{"compound": "S1 Se1 Zn2", "space_group": "P3m1", "system": "at 3 GPa", "method": "Stillinger-Weber (force field)", "volume [Å³/atom]": 20.6}
{"compound": "Au1 Cu1 Ni4 Sn2", "space_group": "Amm2", "system": "uniaxially strained by +0.5% along [100]", "method": "SevenNet-l3i5 (machine-learned potential)", "volume [Å³/atom]": 14.2}
{"compound": "HfZrO₄ (HZO)", "space_group": "P2₁/m", "method": "SevenNet-l3i5 (machine-learned potential)", "volume [Å³/atom]": 11.5}
{"compound": "MnGa4", "space_group": "Im-3m", "system": "+1.2% biaxial strain in the (001) plane", "method": "PET-OMat-S (machine-learned potential)", "volume [Å³/atom]": 17.9}
{"compound": "Al1 Ga1 In2 N4", "space_group": "P3m1", "system": "ordered P3m1 structure with 20% unlike-atom pairs", "method": "GGA-PBEsol", "volume [Å³/atom]": 13.2}
{"compound": "27R-silicon carbide", "system": "uniaxially strained by +1.5% along [11̄00]", "method": "Tersoff (force field)", "volume [Å³/atom]": 10.5, "observed": "unstrained SiC (27-layer polytype, R3m): volume 10.34 Å³/atom (diffraction)"}
{"compound": "Nb1 S2 Se6 W3", "space_group": "P3m1", "method": "PBE+D3(BJ)", "volume [Å³/atom]": 19.5}
{"compound": "Cd3 Cu2 P10", "space_group": "R3m", "system": "uniaxially strained by +0.5% along [11̄00]", "method": "PET-OMat-S (machine-learned potential)", "volume [Å³/atom]": 19.9}
{"compound": "GeSiS2Se2", "space_group": "C2", "system": "C2 order with 50% unlike pairs", "method": "DFT-LDA", "volume [Å³/atom]": 23.1}
{"compound": "natisite-type lithium titanium silicate", "method": "r²SCAN", "volume [Å³/atom]": 10.1}
{"compound": "Nb1 P2 Ta1", "space_group": "Imm2", "system": "(100) biaxial strain, ε = +2%", "method": "WC", "volume [Å³/atom]": 16.0}
{"compound": "tetragonal perovskite PTO", "system": "uniaxially strained by +1.6% along [110]", "method": "GGA-PBE", "remark": "doubtful: it relaxed to a cell whose proportions differ from the given one's by over 8%", "volume [Å³/atom]": 14.0, "observed": "unstrained PbTiO3 (P4mm): volume 12.68 Å³/atom (298 K, diffraction)"}
{"compound": "Cd1 Mg3 O6 Zn2", "space_group": "Pm", "system": "uniaxially strained by -0.8% along [010]", "method": "r²SCAN", "volume [Å³/atom]": 12.5}
{"compound": "high tridymite (silicon dioxide)", "system": "uniaxially strained by +2.4% along [112̄0]", "method": "DFT-LDA", "volume [Å³/atom]": 17.0, "observed": "unstrained SiO2 (P63/mmc): volume 15.23 Å³/atom (diffraction)"}
{"compound": "Fe1 Pd3", "space_group": "Fm3̄m", "method": "MEAM (force field)", "volume [Å³/atom]": 13.6}
{"compound": "K2ZrWO6", "space_group": "P4/mmm", "method": "GGA-PBEsol", "volume [Å³/atom]": 13.2}
{"compound": "Ge2 Si3 Sn1", "space_group": "P3m1", "system": "(101̄0) biaxial strain, ε = -1.2%", "method": "SevenNet-0 (machine-learned potential)", "volume [Å³/atom]": 23.2}
{"compound": "CuAu-ordered GaAlAs₂", "space_group": "P4̄m2", "method": "DFT-LDA", "volume [Å³/atom]": 22.3}
{"compound": "C1 Mo1 N1 Ti1", "space_group": "Cm", "method": "DFT-LDA", "volume [Å³/atom]": 10.5}
{"compound": "Er4 Ga8 Ge8 Mn3", "space_group": "P4/mmm", "method": "GGA-PBE", "volume [Å³/atom]": 17.8}
{"compound": "Ga2 Y1", "space_group": "P6/mmm", "method": "r²SCAN", "volume [Å³/atom]": 20.8, "observed": "volume 21.10 Å³/atom (diffraction)"}
{"compound": "AgCuS (silver copper sulfide)", "space_group": "Cmcm", "system": "uniaxially strained by +1.2% along [100]", "method": "GGA-PBEsol", "volume [Å³/atom]": 17.6, "observed": "unstrained AgCuS (Cmcm): volume 18.00 Å³/atom (diffraction)"}
{"compound": "Li₂TiO₃ (lithium metatitanate)", "space_group": "C2/c", "system": "(001) biaxial strain, ε = -0.8%", "method": "CHGNet 0.3.0 (machine-learned potential)", "volume [Å³/atom]": 8.8}
{"compound": "Ag2TaNbO6", "space_group": "R3", "system": "-1% biaxial strain in the (0001) plane", "method": "PET-OMat-S+D3(BJ) (machine-learned potential)", "volume [Å³/atom]": 12.2}
{"compound": "Ge1 Ti1", "space_group": "F4̄3m", "method": "DFT-LDA", "volume [Å³/atom]": 23.0}
{"compound": "Mo1 N2 W1", "space_group": "Pmm2", "system": "uniaxially strained by +1.5% along [100]", "method": "GGA-PBE", "volume [Å³/atom]": 10.4}
{"compound": "Ga2 S1 Se1", "space_group": "R3m", "method": "PBE+D3(BJ)", "volume [Å³/atom]": 22.9}
{"compound": "vanadium dioxide(B)", "method": "MACE-MPA-0 (machine-learned potential)", "volume [Å³/atom]": 12.0, "observed": "volume 11.42 Å³/atom (diffraction)"}
{"compound": "Cu1 Zr1", "space_group": "Cm", "method": "PET-OMAD-S (machine-learned potential)", "volume [Å³/atom]": 16.9}
{"compound": "Ge1 Mo1 S8 Y2", "space_group": "I4̄m2", "system": "(001) biaxial strain, ε = -3%", "method": "GGA-PBEsol", "volume [Å³/atom]": 23.2}
{"compound": "MgO₂ (magnesium peroxide)", "space_group": "Pa3̄", "system": "(110) biaxial strain, ε = +1%", "method": "GGA-PBEsol", "volume [Å³/atom]": 9.6}
{"compound": "IrMoO5", "space_group": "Pmma", "method": "r²SCAN", "volume [Å³/atom]": 11.5}